Computed values

Compound	Space group	Case	Functional	Remark	Result	experimental value
AlTa₂C MAX phase	P6₃/mmc	Mn at the Al position, 25% Mn	WC	-	electronic DOS in a window of about ±0.4 eV centered on the Fermi energy 0.379 states/eV per atom	-
thortveitite-type In2Ge2O7	C2/m	Co substituting for In, 1 in 6	PBEsol	doubtful: the run may have ended in a false, metastable or unconverged electronic or spin state	substitution energy 2.97 eV	-
orthorhombic SnAu₂SrSe₄	I222	-	LDA	doubtful	electron effective mass 0.36 m_e	-
monoclinic Sn₂Au	C2/c	Al at the Sn position, 1 in 16	HSE06	-	substitution energy 0.01 eV	-
orthorhombic SnCuMgS₄	Imma	Zn at the Mg position, 1 in 4	HSE12	-	electronic DOS in a window of about ±0.4 eV centered on the Fermi energy 0.502 states/eV per atom	-
Al₃PdY₃Si₂	-	film with its surfaces parallel to the (10-10) planes, about 12 Å thick (on the ordered crystal's own axes), with Lu for the outermost Y	HISS	-	electronic DOS in a window of about ±0.2 eV centered on the Fermi energy 0.192 states/eV per atom	-
tetragonal Bi₃SnSc₈	I4mm	-	r²SCAN	-	electronic DOS in a window of about ±0.4 eV centered on the Fermi energy 0.798 states/eV per atom; ΔH_mix relative to Sc₂Sn (P4/nmm) and Sc₂Bi (P4/nmm) -7.484 meV per atom	-
CaSc2Pd2	P4/mbm	(100) surface, 11.7 Å film	HISS	doubtful: it includes the strain energy of another functional's geometry	surface energy σ 1.12 J m-2	-
VSiO₃	-	film with its surfaces parallel to the (001) planes, about 10 Å thick (on the ordered crystal's own axes), with S for the outermost O	HSE06	-	maximum local spin moment 2.393 μ_B	-
monoclinic Sc₅Y₃N₈	Cm	S at the N position (site 4 of 8), 1 in 16	PBEsol	-	electronic DOS in a window of about ±0.4 eV centered on the Fermi energy 0.080 states/eV per atom	-
monoclinic AlIn₅P₅As	Pm	neutral antisite Al on the In sublattice (site 5 of 5), 24-atom cell, from the pure elements	r²SCAN	-	E_f -0.63 eV	-
Ta6Ru7	R-3m	-	WC	doubtful: it includes the strain energy of another functional's geometry	E_f -0.16 eV/atom	-
rhombohedral GaY₈Ge₃Te₄	R-3m	Sn at the Ge position, 1 in 6	HSE06	-	substitution energy 0.61 eV	-
BaIn4Ge2	P42/mnm	(001) surface, 4.5 Å film	PBEsol	doubtful	electronic DOS in a window of about ±0.2 eV centered on the Fermi energy 0.297 states/eV per atom	-
tetragonal Zn₂AgPd₉	P4/mmm	neutral missing Zn atom, 48-atom cell	r²SCAN	-	mean radial shift ⟨Δr⟩ of the defect's first neighbours (negative if inward) -0.017 angstrom; largest displacement magnitude among host-lattice atoms 0.023 angstrom	-
monoclinic Sc₆AsS₅	C2/m	-	r2SCAN+D3(BJ)	-	electronic DOS in a window of about ±0.4 eV centered on the Fermi energy 0.483 states/eV per atom	-
NaAgF6	R-3	neutral Na vacancy, 32-atom cell	r²SCAN	-	cell spin magnetic moment 0.999 μ_B; maximum local spin moment 0.101 μ_B	-
tetragonal CuPt₃Sc₂Si₄	P-4m2	Co at the Pt position (12-fold site), 1 in 12	HISS	-	electronic DOS in a window of about ±0.4 eV centered on the Fermi energy 0.340 states/eV per atom	-
(11-20) trigonal Al₂CuNi₃Hf₂ surface	P3m1	8.2 Å film	LDA	doubtful: it includes the strain energy of another functional's geometry	surface energy σ 2.57 J m-2	-
CaPd4In2	I4/mcm	-	PBEsol	without LO-TO splitting	maximum zone-center phonon frequency (no LO-TO splitting) 222 1/cm	-
trigonal Ni₂RhTe₆	P-31m	-	r²SCAN	-	electronic DOS in a window of about ±0.2 eV centered on the Fermi energy 0.378 states/eV per atom	-
monoclinic HgCd₂Te₃	C2	neutral antisite Hg on the Te sublattice (3-fold site), 24-atom cell, from the pure elements	LDA	doubtful: it includes the strain energy of another functional's geometry	E_f 1.42 eV	-
stibnite Sb2S3	Pnma	-	PET-OMAD-S+D3(BJ) (machine-learned potential)	-	volume 21.8 Å³/atom	volume 24.36 Å³/atom (diffraction)
(0001) hexagonal plutonium(III) chloride surface	P6₃/m	6.2 Å film	PBEsol	doubtful	electronic DOS in a window of about ±0.2 eV centered on the Fermi energy 2.331 states/eV per atom; spin polarization around the Fermi energy 100 %	-